At the DFT-r2SCAN level, monoclinic Gd2 O6 W1 (P2/c, monoclinic) shows a V/N of 13 Å³/atom. At the r2SCAN+U level, monoclinic Mg1 O7 P2 V1 (C2, monoclinic) shows a V/N of 11 Å³/atom. According to DFT-r2SCAN, CsZnAlSe3 (C2221) has a V/N of 31 Å³/atom. According to DFT-r2SCAN, L12 Ni₃Pd (Pm3̄m, cubic) has a V/N of 12 Å³/atom. Experiment gives CoCl2 (R-3m) a volume of 21.09 Å³/atom (diffraction). At the r2SCAN+rVV10 level, CdCl2-type cobalt(II) chloride shows a V/N of 22 Å³/atom. At the r2SCAN+U level, ZnNi2O4 (I41/a) shows a V/N of 10 Å³/atom. At the DFT-r2SCAN level, trigonal K3 P7 (P31m, trigonal) shows a V/N of 32 Å³/atom. As measured, HgF (I4/mmm) has a volume of 18.25 Å³/atom (diffraction). According to r2SCAN+D4, HgF (I4/mmm) has a V/N of 18 Å³/atom. According to DFT-r2SCAN, hexagonal Ca5 Cd1 Sn3 (P6₃/mcm, hexagonal) has a V/N of 29 Å³/atom. When CeSiO4 (I41/amd) is measured, the volume is 12.49 Å³/atom (diffraction). According to DFT-PBE, CeSiO4 (I41/amd) has a V/N of 13 Å³/atom. According to DFT-r2SCAN, BeP3 (I-42d) has a V/N of 16 Å³/atom. According to DFT-r2SCAN, ThPtAsN (P4/nmm) has a V/N of 19 Å³/atom. At the DFT-r2SCAN level, rhombohedral C4 Gd1 Ta3 (R3̄m, rhombohedral) shows a V/N of 12 Å³/atom. At the DFT-r2SCAN level, hexagonal Ga1 Ir1 Mn6 (P6̄m2, hexagonal) shows a V/N of 14 Å³/atom. According to DFT-PBE, Eu2Pt2SiP (P-6m2) has a V/N of 21 Å³/atom. According to r2SCAN+D4, HgIBr (I41md) has a V/N of 39 Å³/atom. Measurements on RbCuO (I4/m) find a volume of 22.12 Å³/atom (diffraction). According to DFT-r2SCAN, RbCuO (Cmcm) has a V/N of 24 Å³/atom. At the DFT-r2SCAN level, orthorhombic Mn1 Ni1 Se2 (Pna2₁, orthorhombic) shows a V/N of 22 Å³/atom. At the DFT-r2SCAN level, tetragonal Al1 Fe6 Si1 (P4/mmm, tetragonal) shows a V/N of 11 Å³/atom. At the DFT-r2SCAN level, tetragonal Cu1 Ge1 Li1 (I4₁/amd, tetragonal) shows a V/N of 14 Å³/atom. According to r2SCAN+rVV10, cubic Br6 Ca1 Cs2 Sn1 (Fm3̄m, cubic) has a V/N of 38 Å³/atom. According to DFT-r2SCAN, orthorhombic Gd1 Rh1 Si1 (Pnma, orthorhombic) has a V/N of 18 Å³/atom. Experimentally, KH2PO4 (Fdd2) has a volume of 11.85 Å³/atom (diffraction). According to r2SCAN+rVV10, KH2PO4 (Fdd2) has a V/N of 12 Å³/atom. According to DFT-r2SCAN, LaNi2B6 (Immm) has a V/N of 9 Å³/atom. At the r2SCAN+U level, trigonal nickel trifluoride (P312, trigonal) shows a V/N of 10 Å³/atom. According to r2SCAN+rVV10, cubic Ag3 Li1 Se4 Ti1 (P4̄3m, cubic) has a V/N of 25 Å³/atom. At the DFT-r2SCAN level, tetragonal Co2 Sn1 Ti2 (P4/mbm, tetragonal) shows a V/N of 15 Å³/atom. According to DFT-r2SCAN, rhombohedral Au3 La1 O3 (R3̄c, rhombohedral) has a V/N of 18 Å³/atom. According to DFT-r2SCAN, YFe2Ge2 (I4/mmm) has a V/N of 17 Å³/atom. At the r2SCAN+rVV10 level, tetragonal K2 S4 U1 (I4/mmm, tetragonal) shows a V/N of 30 Å³/atom. According to DFT-PBE, orthorhombic Ba1 Cu2 Se4 Si1 (Ama2, orthorhombic) has a V/N of 25 Å³/atom. At the DFT-r2SCAN level, monoclinic magnesium metaphosphate (C2, monoclinic) shows a V/N of 13 Å³/atom.